| Crystal | Symmetry | Method | Result | measured |
|---|---|---|---|---|
| Ta$_6$Fe$_7$ mu phase | - | r2SCAN+rVV10 | ΔH$_f$ -0.10 eV per atom | - |
| ZnSnN$_2$(20-21) | P3m1 | r²SCAN | surface energy 1.32 J m-2 | - |
| Ag2(NO3)Cl | Pnma | r2SCAN+rVV10 | ΔH$_f$ -0.44 eV per atom | - |
| AgCd$_2$GaS$_4$ | I-42m | HSE | computed smallest valence-to-conduction band separation at the same k-point 2.09 eV; computed electronic band gap E$_g$ with SOC included 2.09 eV; density 4.66 g/cc; decomposition energy (negative if stable) 0 meV/atom | AgCd2GaS4 (orthorhombic): density 4.726 g/cm³ (from X-ray cell); AgCd2GaS4 (orthorhombic, Pmn21): optical gap 2.15 eV (300 K); AgCd2GaS4 (Pmn21): band gap 2.15 eV (300 K) |
| ordered GeTe$_{0.25}$Se$_{0.75}$(11-20) | R3m | r2SCAN+rVV10 | surface energy 0.41 J m-2 | - |
| Ca$_2$TiO$_4$ | Pbam | r²SCAN | shear modulus 80 GPa; E 202 GPa | - |
| ZnGa$_3$ON$_3$ | Pmn2$_1$ | r²SCAN | V/N 11.5 Å³/atom | - |
| Mg$_2$ZnSeS$_2$ | Cmc2$_1$ | r2SCAN+rVV10 | density 3.16 g/cc; decomposition energy (negative if stable) 55 meV/atom; atomization energy per atom 3.72 eV per atom | - |
| kagome-staircase Co$_3$V$_2$O$_8$ | - | r2SCAN+U | ΔH$_f$ -1.92 eV per atom | - |
| ScRuZn$_2$(2 1 3) | I4/mmm | r²SCAN | surface energy 1.75 J m-2 | - |
| In$_2$SiO$_5$(1 0 -1) | C2/c | r²SCAN | ionization potential (IP) 7.41 eV | - |
| Ti$_4$CuO$_2$ | Cmcm | r²SCAN | ΔH$_f$ -1.66 eV per atom | - |
| PrHfSbO$_6$ | P312 | r²SCAN | K$_0$ 145 GPa | - |
| Mn3Co4Ga | P4/mmm | r²SCAN | V/N 11.4 Å³/atom | - |
| Mg$_8$V$_5$O$_{16}$ | P1 | r2SCAN+U with independent particles and r2SCAN+U's gap, where absorption reaches 1 per μm | photon energy at α = 1 × 10⁴ cm⁻¹ 0.73 eV | - |
| dolomite-type SrSn(BO3)2 | R-3 | r²SCAN | density 4.51 g/cc; decomposition energy (negative if stable) -17 meV/atom; atomization energy per atom 6.07 eV per atom | - |